First-principles data

PBEsol+DMFT gives orthorhombic TaVCo6 (Cmmm) a max. long-lived d moment (PM state) of 0.485 μB, a maximum equal-time d-shell moment of 1.875 μB and a quasiparticle mass enhancement factor m*/mb of 1.699. r2SCAN gives orthorhombic BaIn2 (Imma) ((001) in-plane biaxial strain of -1.5%) (remark: without LO-TO splitting) a highest optical phonon frequency at Γ of 142 1/cm. PBEsol gives hexagonal Mg3La3Zn2Al (P-62m) an elastic constant C33 of 83.99 GPa, an elastic constant C44 of 39.28 GPa, a Poisson's ratio (Voigt–Reuss–Hill average) of 0.289, a polycrystalline longitudinal sound velocity of 4.040 km s⁻¹, a vt (polycrystal) of 2.202 km s⁻¹ and a θD from elastic constants of 251.2 K. HSE06 gives trigonal RbIrS2 (P-3m1) a computed band-gap energy of 2.4 eV. HSE06 gives MoNi2Ga (P4/mmm) an elastic constant C33 of 275.5 GPa, an elastic constant C44 of 133.2 GPa, a Poisson's ratio (Voigt–Reuss–Hill average) of 0.314, a polycrystalline longitudinal sound velocity of 5.962 km s⁻¹, a vt (polycrystal) of 3.107 km s⁻¹ and a θD from elastic constants of 448.6 K. PBEsol predicts that NdRuAsO (P4/nmm) has a crystal density of 8.417 g/cm3, an avg. NN distance rNN of 2.356 Å, a lattice constant a of 4.038 Å, a c-axis lattice parameter of 8.136 Å and an average distance from the Nd site to its 4 nearest neighbors of 2.305 Å. In the lab, it shows a = 4.073, c = 8.288 Å (ZrCuSiAs type, tetragonal, 300 K, powder XRD). rMS-RPBEl gives tetragonal Tl2AlGaS4 (I-42m) a N(E) within ~0.2 eV of EF of 0.111 states/eV per atom. PBEsol gives tetragonal MoS2 (P4_2/mnm) an atomic volume of 18 Å^3/atom. In the lab, MoS2 (R3m) shows a volume of 17.68 Å³/atom (diffraction). HISS predicts that cubic InSnCu4 (F-43m) (remark: without LO-TO splitting) has a highest optical phonon frequency at Γ of 273 1/cm. PBEsol gives GaBP2 (P-4m2) (+2.4% biaxial strain in the (110) plane) (remark: without LO-TO splitting) a highest optical phonon frequency at Γ of 657 1/cm. PBEsol predicts that InAl2N3 (I-4m2) (remark: without LO-TO splitting) has a highest optical phonon frequency at Γ of 714 1/cm. HSE06 predicts that monoclinic In2ZrF6 (C2/m) (uniaxial strain ε = -1% along [100]) has a computed band-gap energy of 3.5 eV. TPSS gives rhombohedral BaPdAgIn (R3m) a N(E) within ~0.2 eV of EF of 0.577 states/eV per atom and a mean carrier speed at the Fermi energy of 5.612 10⁵ m/s. HSE06 gives monoclinic GaAlSb2 (P2_1/m) a computed band-gap energy of 0.6 eV. HSE06 gives tetragonal Au2CdI4 (P-42m) (at the lattice parameters of Ag2CdI4) (remark: without LO-TO splitting) a highest optical phonon frequency at Γ of 133 1/cm. r2SCAN+rVV10 gives Cd2Zn3S5 (I-4m2) an atomic volume of 21 Å^3/atom.